Simulation summary

r²SCAN run on Cl7Ga4 [R-3m, rhombohedral] finished: conduction-band effective mass = 0.76 mₑ
GGA-PBEsol run on ordered W0.5Mo0.5O3, ultrathin sheet, strained +1% along both in-plane axes finished: conduction-band effective mass = 0.55 mₑ
PBE+D3(BJ) run on ordered Al0.25Ga0.75N [Imm2, orthorhombic] finished: conduction-band effective mass = 0.18 mₑ
r²SCAN run on BeHgTe3Zn [Cm, monoclinic] finished: conduction-band effective mass = 0.12 mₑ
PBEsol+D3(BJ) run on N2SiZn [R3m, rhombohedral] finished: conduction-band effective mass = 0.24 mₑ
revPBE+SOC run on Sr2MgWO6 [I4/m], -1% biaxial strain in the (001) plane (remark: doubtful) finished: conduction-band effective mass = 1.37 mₑ
PBE+D3(BJ) run on SrPbAsBr [Pmm2], at 1.5 GPa (remark: doubtful) finished: conduction-band effective mass = 0.82 mₑ
SCAN run on CdGa2S4 [Fd-3m, cubic], at the lattice parameters of CdIn2S4 finished: conduction-band effective mass = 0.09 mₑ [measured: unstrained CdGa2S4 (I-4): electron mass = 0.21 m_e (single crystal, along c, 10 K, analysis of measured exciton spectra)]
GGA-PBE run on Bi2GeO6Zn [R3, rhombohedral], at the lattice parameters of ZnBi2SnO6 finished: conduction-band effective mass = 1.10 mₑ
r²SCAN run on Al2GaInOS5 [P1, triclinic], ε_biax = +3% in the (001) plane, all other strains zero finished: conduction-band effective mass = 0.22 mₑ
r²SCAN run on ordered Mg0.2Cd0.8O [I-4m2, tetragonal] finished: conduction-band effective mass = 0.13 mₑ
PBE+U run on AlBi2FeO6 [R3, rhombohedral] finished: conduction-band effective mass = 1.37 mₑ
r2SCAN+D3(BJ)-ATM run on AlGa4N6Sc [Cm, monoclinic] finished: conduction-band effective mass = 0.24 mₑ
DFT-LDA run on GeSi3 [Pmm2], at 3 GPa (remark: doubtful: the gap is so narrow that the bands may be inverted) finished: conduction-band effective mass = 0.32 mₑ
r²SCAN run on C2SiTi [P63mc, hexagonal] finished: conduction-band effective mass = 0.39 mₑ
GGA-PBEsol run on YNbO4 [P21/c], -1.5% biaxial strain in the (100) plane (remark: doubtful) finished: conduction-band effective mass = 0.65 mₑ
PBE+D3 run on beta-quartz GeO2 finished: conduction-band effective mass = 0.38 mₑ
GGA-PBEsol run on AgAlMo2O8 [P2/c, monoclinic] finished: conduction-band effective mass = 2.89 mₑ
GFN1-xTB (tight binding) run on AlB4N5 [R3m, rhombohedral] finished: conduction-band effective mass = 2.55 mₑ
GGA-PBEsol run on CdPbS4Sn2 [C2/m, monoclinic], (100) in-plane biaxial strain of -0.75% (remark: doubtful: the gap is so narrow that the bands may be inverted) finished: conduction-band effective mass = 0.24 mₑ
PBEsol+D3(BJ) run on Al3AsGaP3 [Cm, monoclinic], (001) in-plane biaxial strain of -1% finished: conduction-band effective mass = 0.33 mₑ
PBEsol+D3(BJ) run on MgB2F8 [P-3m1] finished: conduction-band effective mass = 0.65 mₑ
mBJ run on O4TaY [P21, monoclinic] finished: conduction-band effective mass = 1.72 mₑ
GGA-PBE run on Br2CaH12O6 [P321, trigonal], uniaxial [0001] strain of +1% finished: conduction-band effective mass = 0.41 mₑ
GGA-PBE run on O4SiTi [C2, monoclinic], (100) in-plane biaxial strain of +0.5% finished: conduction-band effective mass = 2.90 mₑ
r²SCAN run on SnSi2O6 [C222] finished: conduction-band effective mass = 0.63 mₑ
LAK run on Cd2BiTaO6 [R-3], -2% biaxial strain in the (0001) plane finished: conduction-band effective mass = 0.48 mₑ
GLLB-SC run on C6GeSi5 [P3m1, trigonal], uniaxial [11-20] strain of +3% finished: conduction-band effective mass = 0.43 mₑ
GGA-PBEsol run on Cl5Cs3Zn [I4/mcm, tetragonal], uniaxial [110] strain of +3% finished: conduction-band effective mass = 0.42 mₑ
mBJ run on Cd2MgO6Zn3 [Cm, monoclinic], (100) in-plane biaxial strain of +3.6% finished: conduction-band effective mass = 0.34 mₑ
GGA-PBEsol run on Al3As3In2P2 [R3m, rhombohedral], ε_biax = -1.5% in the (11-20) plane, all other strains zero finished: conduction-band effective mass = 0.35 mₑ
r²SCAN run on AgHSSr [P4/nmm, tetragonal] finished: conduction-band effective mass = 0.30 mₑ